C8H7CoN3OS2 (P-1): calculated and measured properties

### Volume
| source | value | notes |
|---|---|---|
| r2SCAN+rVV10 | 11.77 Å³/atom | calculated |
| lab | 12.69 Å³/atom | 298 K, diffraction |